DFT results

Ca2LaTaO6 (P21/c) by HSE06 => calculated band gap 5.42 eV
MgGeN2 (R-3m), +0.5% uniaxial strain along [1-100] by DD-r2SCANH => calculated band gap 4.38 eV; vs lab value: MgGeN2 (Pna21): band gap = 4.28 eV (film, optical transmittance)
barium pyroarsenate (C2/m, monoclinic) by PBEsol => calculated band gap 3.41 eV
Ti2NbSSe5 (P3m1, trigonal), under biaxial strain of +3% in the (0001) plane by HSE06 => calculated band gap 0.00 eV
Nb5W2 (R-3m) by r2SCAN+SOC => calculated band gap 0.00 eV
Cu3AgRu2 (Amm2, orthorhombic), +3% strain applied along the [001] axis by LDA => calculated band gap 0.00 eV
InSiS3 (P-31m), +1% uniaxial strain along [1-100] by HSE06+D3 => calculated band gap 2.27 eV
potassium hexafluoroantimonate(V) (Fm-3m, cubic) by GW (G₀W₀@PBE) => calculated band gap 10.46 eV
Cs2BaPb2Te4 (C2/m), +3.6% shear strain between [001] and [010] by LDA => calculated band gap 0.75 eV
CuMg2 (P4/mmm, tetragonal) by AM05 => calculated band gap 0.00 eV; vs lab value: CuMg2 (Fddd): band gap = 0 eV (metallic, no gap)
barium selenide (P63mc, hexagonal) by SG4 => calculated band gap 2.31 eV; vs lab value: BaSe (Fm-3m): band gap = 3.58 eV
AuNi4Ti (F-43m, cubic) by PBEsol => calculated band gap 0.00 eV
Ir6VTa (P-6m2, hexagonal) by OFR2 => calculated band gap 0.00 eV
AuCrZr2 (P4/mmm, tetragonal), fixed Zr2MoAu cell by HSE06 => calculated band gap 0.00 eV
Ni3Pt2Co2 (Cm, monoclinic) by r2SCAN+rVV10 => calculated band gap 0.00 eV
tantalum digermanide (Fddd, orthorhombic) by PBEsol => calculated band gap 0.00 eV; vs lab value: TaGe2 (C40, P6222): band gap = 0 eV (a metal, no gap)